Mg2CoCuO6 (R3) by DFT (PBEsol) -> total magnetic moment per atom 0.10 μB per atom
Cs₂NpBr₆ (Fm-3m) by DFT (PBEsol) (remark: not the ground state; doubtful: a reported test of magnetic order or of stability may not show what is said of it) -> total magnetic moment per atom 0.33 μB per atom
TaMnIr₂ (P4/mmm), spins parallel by BLYP (remark: doubtful) -> total magnetic moment per atom 0.58 μB per atom
ordered Ag₂FeSnSe₃.₅S₀.₅ (Pm) by HSE06 hybrid DFT -> total magnetic moment per atom 0.00 μB per atom
FeSi-type CrGe, at 6 GPa by DFT (PBEsol) -> total magnetic moment per atom 0.30 μB per atom
CuV₂O₆ (P-1), -1.6% biaxial strain in the (001) plane by r2SCAN meta-GGA -> total magnetic moment per atom 0.11 μB per atom
WCr₂PtN (P4/mmm) by TM -> total magnetic moment per atom 0.00 μB per atom
La₆FeBi₂ (P-62m) by DFT (PBEsol) -> total magnetic moment per atom 0.06 μB per atom
CrCo₁₂Sn₃ (P4/mmm) by r2SCAN meta-GGA -> total magnetic moment per atom 1.17 μB per atom
FeZn2 (I4/mmm), spins 120° spiral by DFT-LDA -> total magnetic moment per atom 0.00 μB per atom
C₁₂H₁₂Br₂Cl₂CuN₂ (P-1), +3% biaxial strain in the (001) plane, other dimensions held by N12-SX -> total magnetic moment per atom 0.03 μB per atom
Fe₅RhNi₂ (I4/mmm) by DFT (PBEsol) -> total magnetic moment per atom 1.75 μB per atom
TaTiVSnS₈ (P2/m) by vdW-DF2 -> total magnetic moment per atom 0.15 μB per atom
Fe₂Co₇Ni₃ (Cm) by HSE12s -> total magnetic moment per atom 1.93 μB per atom
Mn3Si (Fm-3m), +1% uniaxial strain along [111] by v2-sregTM -> total magnetic moment per atom 0.75 μB per atom
Ti₂ReSe₂Te₄ (P3m1) by DFT (PBEsol) -> total magnetic moment per atom 0.02 μB per atom
TaCo2Al (Fm-3m) by r2SCAN meta-GGA -> total magnetic moment per atom 0.50 μB per atom [experiment: saturation moment per atom = 0.375 μB (L2_1)]
Cr₃Co (Pm-3n), +1.6% uniaxial strain along [001], other dimensions held by DFT-LDA -> total magnetic moment per atom 0.20 μB per atom
CsMnBiCl₆ (P312) by DFT (PBEsol) -> total magnetic moment per atom 0.56 μB per atom
Mn₃CdO₄ (R-3m) by DFT (PBEsol) -> total magnetic moment per atom 0.00 μB per atom
SbNi₂GaO₆ (R3) by SCAN+rVV10 -> total magnetic moment per atom 0.00 μB per atom
TaRuCoCu (Pmmm) by r2SCAN meta-GGA -> total magnetic moment per atom 0.24 μB per atom
C₄H₁₂Br₄FeN (F-43m) by rVV10 -> total magnetic moment per atom 0.23 μB per atom
CoIn₃Ni₄ (P4/mmm) by SCAN+rVV10 -> total magnetic moment per atom 0.32 μB per atom
Fe3PtNi2 (P3m1) by DFT-LDA -> total magnetic moment per atom 1.48 μB per atom
VPt3Se6Te2 (P3m1), -2% uniaxial strain along [11-20] by rev-vdW-DF2 -> total magnetic moment per atom 0.13 μB per atom
AgLiMnAsTe₄ (I-4) by AM05 -> total magnetic moment per atom 0.51 μB per atom
Heusler Co₂FeGe (Fm-3m) by HSE06 hybrid DFT -> total magnetic moment per atom 1.50 μB per atom [experiment: saturation moment per atom = 1.385 μB (full-Heusler)]
TaW₄CrN₆ (P-6m2) by MGGAC -> total magnetic moment per atom 0.29 μB per atom
Ti₄VSn₃ (I4/mmm) by PBEsol+SOC -> total magnetic moment per atom 0.03 μB per atom
Cs₃FeSe₄ (I4/mmm) by DFT (PBEsol) (remark: not the ground state) -> total magnetic moment per atom 0.47 μB per atom
Fe2PtNi9 (Cmmm), +3% uniaxial strain along [001] by DFT (PBEsol) -> total magnetic moment per atom 0.95 μB per atom